First-principles data

crystal; space group; system; theory; remark; result; measured
GaMo2C MAX phase; -; neutral N interstitial defect, supercell size: 32 atoms; PBE; -; density of states within about 0.4 eV of the Fermi level 0.527 states/eV per atom; -
PdCo2; P63/mmc; (10-10) surface, 7.2 Å film; PBE; -; surface energy 1.8 J/m²; -
Tl2O (thallous oxide); R-3m, No. 166; -; r²SCAN; -; electron effective mass 0.17 electron masses; -
SnGeSi4O12; C2, No. 5; -; MACE-MPA-0 (machine-learned potential); -; bulk modulus 36 GPa; -
C54 TiSi2; Fddd; (100) surface, 4.8 Å film; PBE; -; density of states within about 0.2 eV of the Fermi level 0.633 states/eV per atom; -
alpha-wolfram; -; Nb on a lattice site, 1 out of 32; PET-MAD-S 1.6 (machine-learned potential); -; substitution energy -0.2 eV; -
GaIn2N2As; C2, No. 5; -; PBEsol; -; density of states within about 0.4 eV of the Fermi level 0.161 states/eV per atom; -
ordered Ge0.4Si0.6(110) surface; C2/m, No. 12; d_slab = 7.7 Å, hydrogen termination; RPBE; doubtful: it includes the strain energy of another functional's geometry; surface energy relative to the bulk and H2 molecules 0.143 J/m²; -
ordered Ga0.5Al0.5P; R3m, No. 160; neutral Ga on the P site (next to 1 Al and 3 Ga), supercell size: 28 atoms; PBEsol; -; "mean outward shift of the defect site's first shell of neighbours 0.083 Å; largest shift of a host atom 0.120 Å"; -
NiPd(001) surface; C2/m, No. 12; film thickness 17.3 Å; PBEsol; -; "density of states within about 0.2 eV of the Fermi level 1.526 states/eV per atom; spin polarisation near the Fermi level -75.73 %; largest spin moment on one atom 0.853 μB"; -
Cu2O; Pn-3m; (111) surface, 10.0 Å film; vdW-DF-C09; -; ionization energy 4.9 eV; ionisation energy = 5.78 eV ((111) face, 90 K, 6 eV laser photoemission)
Na3Cl2I; P-3m1; -; PBE; -; volume 27 Å³ per atom; -
NbMoSe4; P-6m2, No. 187; Mo-site Bi, 1 out of 4; optB88-vdW; doubtful: it includes the strain energy of another functional's geometry; substitution energy 4.0 eV; -
NbTaCN; Pm, No. 6; neutral Nb monovacancy (site 1 of 3), supercell size: 24 atoms; RPBE; -; density of states within about 0.4 eV of the Fermi level 0.336 states/eV per atom; -
TaSe2; P63/mmc; -; PBE+D3(BJ); -; formation energy -0.8 eV per atom; -
CuInTe2 (copper indium ditelluride); I-42d, No. 122; (110) surface, film thickness 6.5 Å; PBEsol; -; surface energy 0.4 J/m²; -